DFT results

## hcp zinc metal (space group P63/mmc)
PBE+D3(BJ) results
average volume per atom: 14 Å3/atom
lab value: volume 15.21 Å³/atom (diffraction)

## Ni3Si (trinickel silicide) (space group Pm-3m), +1% biaxial strain in the (001) plane
AM05 results
average volume per atom: 10 Å3/atom

## MnTe (manganese monotelluride) (space group I-4m2)
PBEsol results
average volume per atom: 29 Å3/atom
lab value: MnTe (P63/mmc): volume 26.62 Å³/atom (diffraction)

## ordered BaZr0.5Ti0.5O3 (space group P4/mmm), -1% uniaxial strain along [110]
rigid-ion Morse (force field) results
average volume per atom: 14 Å3/atom

## Sn2GeTe3 (space group P-3m1), +1% biaxial strain in the (0001) plane
MS2 results
average volume per atom: 29 Å3/atom

## Mg2TiSiO6 (space group R3)
RPBE results
average volume per atom: 10 Å3/atom

## WSTe (space group R3m)
vdW-DF-cx results
average volume per atom: 21 Å3/atom

## Ca2TiSiO6 (space group Fm-3m)
MACE-MPA-0+D3(BJ) (machine-learned potential) results
average volume per atom: 10 Å3/atom
lab value: volume 10.17 Å³/atom (diffraction)

## Ni3Pt (space group Imm2)
MACE-MPA-0 (machine-learned potential) results
average volume per atom: 12 Å3/atom

## Pb2CdCl6 (space group P3m1)
LDA results
average volume per atom: 26 Å3/atom

## ordered Ga0.6Al0.4N (space group I-4m2), +0.5% uniaxial strain along [001]
PBE results
average volume per atom: 11 Å3/atom

## Sc3Y2N5 (space group I4/mmm)
PET-MAD-S 1.6 (machine-learned potential) results
average volume per atom: 13 Å3/atom

## ordered Ge0.5Si0.5C (space group P63mc)
PBE results
average volume per atom: 11 Å3/atom

## SnC (tin monocarbide) (space group P63mc)
PBEsol results
average volume per atom: 16 Å3/atom

## ordered Zr0.5Hf0.5O2 (space group P-4m2)
RPBE results
average volume per atom: 12 Å3/atom

## NiAs-type CrTe (space group P63/mmc)
PBE results
average volume per atom: 23 Å3/atom
lab value: volume 21.31 Å³/atom (diffraction)

## Ta3CN2 (space group Imm2)
revPBE results
average volume per atom: 12 Å3/atom

## SrAl2TiO6 (space group R32)
SevenNet-0 (machine-learned potential) results
average volume per atom: 10 Å3/atom

## CuInSnO4 (space group Pmc21)
r²SCAN results
average volume per atom: 12 Å3/atom

## Ta3Pb3C4Ge2 (space group P3m1)
rev-vdW-DF2 results
average volume per atom: 19 Å3/atom

## SrLiSn (space group P63/mmc), +1% biaxial strain in the (0001) plane
TPSS results
average volume per atom: 29 Å3/atom

## HfVO4 (space group P-421m), -2% biaxial strain in the (001) plane
MACE-MPA-0 (machine-learned potential) results
average volume per atom: 11 Å3/atom

## NbS2 (space group P-3m1)
PBE+D3(BJ) results
average volume per atom: 18 Å3/atom

## Heusler MnNi2Si
PBE results
average volume per atom: 12 Å3/atom

## Sc5In2GaN8 (space group Cm), +0.75% uniaxial strain along [100]
PBEsol results
average volume per atom: 11 Å3/atom

## SnReSe4 (space group P-6m2), +1.6% biaxial strain in the (0001) plane
rev-vdW-DF2 results
average volume per atom: 23 Å3/atom

## ordered TaAs0.5P0.5 (space group Imm2), -2.25% biaxial strain in the (001) plane
PBE results
average volume per atom: 16 Å3/atom

## B2NP (space group R3m), Pm order with 50% unlike pairs
PBE results
average volume per atom: 9 Å3/atom

## AuCu5Sn6 (space group C2/m), +0.5% uniaxial strain along [100]
PBEsol results
average volume per atom: 19 Å3/atom

## Cu3In4Sn (space group P4mm)
PBE+D3(BJ) results
average volume per atom: 19 Å3/atom

## Ru2PtNiGe4 (space group Pm)
MACE-MPA-0 (machine-learned potential) results
average volume per atom: 15 Å3/atom

## Zr2CS2 (space group I4/mmm)
PBE+D3(BJ) results
average volume per atom: 20 Å3/atom